[DFT (PBEsol)] BaSrFeH6 [F-43m] (remark: without LO-TO splitting): highest phonon wavenumber at q = 0 (without LO–TO splitting) = 1640 cm⁻¹
[DFT (PBE)] YCu2PS2 [I4/mmm] (remark: without LO-TO splitting): highest phonon wavenumber at q = 0 (without LO–TO splitting) = 312 cm⁻¹
[DFT (PBEsol)] ThCN [C2/m], +1% biaxial strain in the (100) plane (remark: doubtful: the cell isn't fully relaxed; without LO-TO splitting): highest phonon wavenumber at q = 0 (without LO–TO splitting) = 1832 cm⁻¹
[DFT-LDA] InGaNAs [Cm] (remark: without LO-TO splitting): highest phonon wavenumber at q = 0 (without LO–TO splitting) = 629 cm⁻¹
[PET-OMat-S (machine-learned potential)] ScInN2 [R-3m], -1.2% biaxial strain in the (0001) plane (remark: without LO-TO splitting): highest phonon wavenumber at q = 0 (without LO–TO splitting) = 558 cm⁻¹
[SevenNet-0 (machine-learned potential)] HfSnSO [P3m1] (remark: doubtful: it relaxed to a cell whose proportions differ from the given one's by over 8%; without LO-TO splitting): highest phonon wavenumber at q = 0 (without LO–TO splitting) = 446 cm⁻¹
[SevenNet-l3i5 (machine-learned potential)] Pb3HfTi2O9 [P4mm] (remark: doubtful: it relaxed to a cell whose proportions differ from the given one's by over 8%; without LO-TO splitting): highest phonon wavenumber at q = 0 (without LO–TO splitting) = 871 cm⁻¹
[PET-OMat-S (machine-learned potential)] Mo2Co [Fm-3m] (remark: without LO-TO splitting): highest phonon wavenumber at q = 0 (without LO–TO splitting) = 177 cm⁻¹
[DFT (PBEsol)] spinel MgY2S4 [Fd-3m] (remark: without LO-TO splitting): highest phonon wavenumber at q = 0 (without LO–TO splitting) = 329 cm⁻¹
[PET-MAD-S 1.6 (machine-learned potential)] TaWMo2N4 [Pmm2] (remark: without LO-TO splitting): highest phonon wavenumber at q = 0 (without LO–TO splitting) = 591 cm⁻¹
[r2SCAN+D3(BJ)] ZnSe [P4/nmm], -1.5% biaxial strain in the (001) plane (remark: without LO-TO splitting): highest phonon wavenumber at q = 0 (without LO–TO splitting) = 254 cm⁻¹; vs expt.: unstrained ZnSe (zinc blende, F-43m): highest zone-centre phonon 205 cm⁻¹ (powder, 300 K, Raman scattering)
[DFT (PBE)] In2Sn5 [C2/m] (remark: without LO-TO splitting): highest phonon wavenumber at q = 0 (without LO–TO splitting) = 96 cm⁻¹
[PET-MAD-S 1.6 (machine-learned potential)] SnCdSeTe [Pmm2] (remark: without LO-TO splitting): highest phonon wavenumber at q = 0 (without LO–TO splitting) = 160 cm⁻¹
[PET-OMAD-S (machine-learned potential)] gallium vanadate [Cmmm] (remark: without LO-TO splitting): highest phonon wavenumber at q = 0 (without LO–TO splitting) = 791 cm⁻¹
[PET-OMat-S (machine-learned potential)] Nb2TaCo3 [Cm] (remark: without LO-TO splitting): highest phonon wavenumber at q = 0 (without LO–TO splitting) = 257 cm⁻¹
[rVV10] ordered W0.5Mo0.5S3 [Amm2] (remark: without LO-TO splitting): highest phonon wavenumber at q = 0 (without LO–TO splitting) = 517 cm⁻¹
[PET-MAD-S 1.6 (machine-learned potential)] Ag2ZnSnH8 [P3m1] (remark: without LO-TO splitting): highest phonon wavenumber at q = 0 (without LO–TO splitting) = 1912 cm⁻¹
[RPBE] strontium chromate [I41/amd] (remark: without LO-TO splitting): highest phonon wavenumber at q = 0 (without LO–TO splitting) = 889 cm⁻¹; vs expt.: SrCrO4 (P21/c): highest zone-centre phonon 970 cm⁻¹ (single crystal, Raman spectroscopy)
[MACE-MPA-0 (machine-learned potential)] Pt2Al3 [P-3m1], -2.4% biaxial strain in the (0001) plane, other dimensions held (remark: without LO-TO splitting): highest phonon wavenumber at q = 0 (without LO–TO splitting) = 368 cm⁻¹
[vdW-DF-cx] Zr2CN [P4/mmm], +1.5% uniaxial strain along [100] (remark: without LO-TO splitting): highest phonon wavenumber at q = 0 (without LO–TO splitting) = 524 cm⁻¹
[DFT-LDA] ordered Si0.5Ge0.5 [P-6m2], +0.8% biaxial strain in the (10-10) plane (remark: without LO-TO splitting): highest phonon wavenumber at q = 0 (without LO–TO splitting) = 488 cm⁻¹; vs expt.: Si0.5Ge0.5 (diamond-type random alloy, Fd-3m): highest zone-centre phonon 490 cm⁻¹ (film, 300 K, Raman scattering)
[DFT-LDA] BaSnSO6 [F-43m] (remark: without LO-TO splitting): highest phonon wavenumber at q = 0 (without LO–TO splitting) = 743 cm⁻¹
[r2SCAN meta-GGA] HgCdSeTe [P3m1] (remark: without LO-TO splitting): highest phonon wavenumber at q = 0 (without LO–TO splitting) = 159 cm⁻¹
[SevenNet-0 (machine-learned potential)] Cs2LiSbI6 [Fm-3m], +1.5% biaxial strain in the (001) plane (remark: without LO-TO splitting): highest phonon wavenumber at q = 0 (without LO–TO splitting) = 178 cm⁻¹
[PET-MAD-S 1.6 (machine-learned potential)] AuSbAsCl [R3m] (remark: without LO-TO splitting): highest phonon wavenumber at q = 0 (without LO–TO splitting) = 200 cm⁻¹
[DFT (PBEsol)] Na2MgSn [P63/mmc] (remark: without LO-TO splitting): highest phonon wavenumber at q = 0 (without LO–TO splitting) = 211 cm⁻¹
[SevenNet-l3i5 (machine-learned potential)] SrSnI2 [P-3m1] (remark: without LO-TO splitting): highest phonon wavenumber at q = 0 (without LO–TO splitting) = 148 cm⁻¹
[r2SCAN+D3(BJ)] cubic perovskite STO, +1% uniaxial strain along [001] (remark: without LO-TO splitting): highest phonon wavenumber at q = 0 (without LO–TO splitting) = 543 cm⁻¹; vs expt.: unstrained SrTiO3 (cubic perovskite, Pm-3m): highest zone-centre phonon 544 cm⁻¹ (single crystal, 300 K, infrared ellipsometry)
[EAM (force field)] titanium aluminide [P-6m2], +2% biaxial strain in the (0001) plane, other dimensions held (remark: without LO-TO splitting): highest phonon wavenumber at q = 0 (without LO–TO splitting) = 387 cm⁻¹
[PET-MAD-S 1.6 (machine-learned potential)] zirconium disulfide, two-dimensional (2D) nanosheet (remark: without LO-TO splitting): highest phonon wavenumber at q = 0 (without LO–TO splitting) = 338 cm⁻¹
[r2SCAN meta-GGA] Si3As4 [P31c], -3.6% biaxial strain in the (0001) plane (remark: without LO-TO splitting): highest phonon wavenumber at q = 0 (without LO–TO splitting) = 451 cm⁻¹
[DFT (PBE)] Na2CoFeF6 [C2/m] (remark: without LO-TO splitting): highest phonon wavenumber at q = 0 (without LO–TO splitting) = 399 cm⁻¹